Computed values

rutile-type zirconia; an optimally tuned hybrid with spin-orbit coupling; computed band gap: 5.81 eV; vs observed: ZrO2 (phase not stated): band gap 5.8 eV (gate oxide)
LaMo5O8 [P21/c]; HSE06; computed band gap: 0.17 eV
gallium tantalate [Pnc2, no. 30]; HSE06; computed band gap: 5.13 eV; vs observed: GaTaO4 (P2/c): band gap 4.61 eV (powder, diffuse reflectance)
GeSe2 [Fd-3m]; HSE06; computed band gap: 0.07 eV; vs observed: GeSe2 (amorphous): optical gap 2.1 eV (298 K)
Th$_6$PtC$_4$ [Cmcm, no. 63]; r2SCAN+rVV10; computed band gap: 0.00 eV
Gd2S3-type scandium oxide [Pnma, no. 62]; DD-RSH-CAM; computed band gap: 4.47 eV; vs observed: Sc2O3 (Ia-3): band gap 6.0 eV (approximate)
CaPr$_2$Sn$_2$ [P4/mbm, no. 127]; r²SCAN (remark: 4f levels left out); computed band gap: 0.00 eV
Cd4ZnTe5 [R3m]; HSE06+D3; computed band gap: 1.68 eV; vs observed: Cd4ZnTe5 (alloy, F-43m): band gap 1.57 eV (300 K, optical transmission cut-on)
Ruddlesden-Popper Sr$_4$Fe$_3$O$_{10}$; r²SCAN; computed band gap: 0.00 eV
Ca$_2$BiMnO$_6$ [Cmc2$_1$, no. 36]; r²SCAN; computed band gap: 1.75 eV
Sr$_2$Sc$_2$Sn$_2$O [I4/mmm, no. 139]; r2SCAN+rVV10; computed band gap: 0.00 eV
BaZn$_2$O$_3$ [Cmc2$_1$, no. 36]; HSE06; computed band gap: 3.59 eV
potassium tetrafluorocuprate(II) [Cmce, no. 64]; r2SCAN+U; computed band gap: 2.98 eV
ferroelectric LiTaO3 [R3c]; HSE06; computed band gap: 5.46 eV; vs observed: band gap 4.7 eV
Ca$_2$Mg$_2$CuP$_3$ [P6$_3$/mmc, no. 194]; an optimally tuned hybrid with spin-orbit coupling; computed band gap: 1.23 eV
Pr$_2$PdO$_4$ [I4/mmm, no. 139]; r²SCAN (remark: 4f levels left out); computed band gap: 0.00 eV